Compound & Space group & Case & Method & Remark & Result & expt. \\
\hline
tetragonal Ge1 P4 Sn1 Zn2 & I-4 & - & PET-OMat-S (machine-learned potential) & - & formation energy per atom -0.2 eV atom⁻¹ & - \\
orthorhombic Cu2 Ge1 S2 Se2 Zn1 & Fmm2 & - & B3LYP & - & theoretical smallest direct gap 1.272 eV & Cu2 Ge1 S2 Se2 Zn1 (alloy, I-4): band gap 1.69 eV (film, external quantum efficiency edge) \\
Nb2IrPt5 & I4/mmm & -3% uniaxial strain along [100], other dimensions held & HSE & - & lowest zone-center optical phonon frequency (negative if imaginary) 63.57 1/cm & - \\
tetragonal Ge1 Mg1 V1 & P4/nmm & at 4 gigapascals & r²SCAN & - & lattice parameter a 3.777 angstrom; c lattice constant 6.728 angstrom; mass per unit volume 5.117 g/cm³; average nearest-neighbor distance 2.605 angstrom & - \\
tetragonal Ag1 Cd2 In1 O4 & I-42m & - & WC & doubtful: it includes the strain energy of another functional's geometry & formation energy per atom -0.9 eV atom⁻¹ & - \\
tetragonal Cu4 S4 Zr1 & I-42m & +1.6% biaxial (110) strain at constant perpendicular cell length & HISS & - & theoretical E$_{gap}$ 3.3 eV & - \\
tetragonal Cd2 Mg1 Sn1 & P4/mmm & - & BEEF-vdW & - & density of electronic states g(E) within roughly 0.2 eV on either side of the Fermi level 0.434 states/eV per atom & - \\
rhombohedral As2 B1 Ga1 & R3m & +1% biaxial (10-10) strain at constant perpendicular cell length & r²SCAN & - & average nearest-neighbor distance 2.189 angstrom; smallest first-neighbour distance of boron 2.083 angstrom; longest B–neighbour distance in the first coordination sphere 2.251 angstrom & - \\
tetragonal Ba2 F1 H1 I2 & P-4m2 & +1.6% uniaxial strain parallel to [110] & GGA-PBEsol & - & lowest zone-center optical phonon frequency (negative if imaginary) 63.25 1/cm; one-third of the trace of the high-frequency dielectric tensor 4.363; n$_{∞}$ (orientational average) 2.089 & - \\
orthorhombic Co1 Zn1 Zr1 & Cmcm & -0.8% uniaxial strain parallel to [001] & MACE-MPA-0 (machine-learned potential) & without LO-TO splitting & highest optical phonon frequency at Γ 238 1/cm & - \\
montroydite (HgO) & Pnma & +1% biaxial strain parallel to (001) & HSE06+D3 & - & theoretical smallest direct gap 3.015 eV; strain energy per atom 0.655 meV atom⁻¹; average in-plane stress (tensile positive) 0.752 GPa & - \\
rhombohedral Ge7 S2 Se1 Te4 & R3m & - & PET-MAD-S 1.6 (machine-learned potential) & doubtful: the cell is unstable against strain in DFT & bulk modulus 30 GPa & - \\